PBEsol run on Pb3TiO6 (space group P4/mmm) finished: lattice constant a = 4.095 Å, lattice constant c = 8.122 Å, density = 9.335 g/cm³, mean distance to the nearest neighbour = 2.144 Å
PBE run on Mn2CuO3 (space group I4/mmm) finished: net moment = 1.50 μB per atom
PBE+rVV10L run on GaSc3Si (space group Pm-3m) finished: bulk modulus = 61 GPa
PBE run on AlN (space group F-43m) finished: bulk modulus = 189 GPa [observed: AlN (P63mc): bulk modulus 201 GPa]
GW (G0W0@PBE) run on WN2 (space group P6_3/mmc) finished: calculated band gap = 1.67 eV
PBEsol run on ScYBN3 (space group Imm2) (remark: doubtful) finished: hole mass (harmonic mean over directions) = 1.160 m_e
CHGNet 0.3.0+D3(BJ) (machine-learned potential) run on SiO2 (space group C2), (001) biaxial strain, ε = +2% finished: volume = 17.5 Å³ per atom [observed: unstrained SiO2 (P3221): volume 12.56 Å³/atom (diffraction)]
rev-vdW-DF2 run on CdGeN2 (space group P-6m2) finished: volume = 16.3 Å³ per atom
PBEsol run on InAlO3 (space group Pm-3m), on the lattice of LaAlO3 finished: mean distance to the nearest neighbour = 2.043 Å, mean distance from the In site to its 12 nearest neighbours = 2.669 Å
MACE-MPA-0 (machine-learned potential) run on AlBiSc2O6 (space group R3) finished: lowest optical phonon at the zone centre (negative if imaginary) = 108.2 cm⁻¹
HSE06@PBE run on Ga3InO6 (space group R3), under biaxial strain of +3% in the (0001) plane, other dimensions fixed finished: calculated band gap = 3.37 eV [observed: (In0.25Ga0.75)2O3 (alloy): band gap 4.55 eV (PLD film)]
HSE06@PBE run on thortveitite-type In2Ge2O7, [100]–[010] shear strain: +5.4% finished: calculated smallest direct gap = 3.732 eV [observed: unstrained In2Ge2O7 (C2/m): band gap 4.43 eV]
PBEsol run on 6H-SiC finished: energy of formation = -0.27 eV per atom [observed: formation enthalpy -65.2 kJ/mol (6H, 298 K)]
LDA run on B2 YZn (space group Pm-3m), +1% biaxial strain in the (111) plane (remark: without LO-TO splitting) finished: top optical phonon = 155 cm⁻¹
PBE run on beta-NaFeO2-type ZnGeN2, +1.5% axial strain in the [010] direction finished: mean electron mass = 0.17 electron masses
PBE run on rhombohedral Sb (space group R-3m), +1.5% biaxial strain in the (11-20) plane finished: mean in-plane stress, positive in tension = 0.921 GPa
PBE+D3(BJ) run on Sb2GaPAs2 (space group Imm2) finished: energy of formation = 0.19 eV per atom
optB88-vdW run on HfSeTe, two-dimensional (2D) nanosheet, biaxial strain ε∥ = +2.4% finished: electron affinity = 5.09 eV
LDA run on MoSSe (space group P-6m2), (0001) biaxial strain, ε = +1.5% finished: calculated band gap = 0.39 eV [observed: MoSSe (P3m1): optical gap 1.78 eV (film, 1 layer, 0 K, photoluminescence of the neutral exciton)]
PBE run on V2ZrTaSi4 (space group Pmm2) (remark: doubtful: it includes the strain energy of another functional's geometry) finished: energy of formation = -0.31 eV per atom
LDA run on Zn2Hg2S3Se (space group P3m1), under biaxial strain of +2.4% in the (11-20) plane, other dimensions fixed finished: energy relative to the unstrained cell = 12.66 meV/atom, mean in-plane stress, positive in tension = 3.566 GPa
PBE run on SnTiS4, two-dimensional (2D) nanosheet, biaxial strain ε∥ = -3% finished: density of states within about 0.2 eV of the Fermi level = 0.146 states/eV per atom, energy relative to the unstrained cell = 18.50 meV/atom, mean in-plane stress, positive in tension = -2.803 N/m
PBEsol run on InLiCs2Cl6 (space group R-3m), (0001) biaxial strain, ε = +1.6% finished: mean electron mass = 0.72 electron masses
PBE run on NbCsO3 (space group R3m) finished: mean electron mass = 1.66 electron masses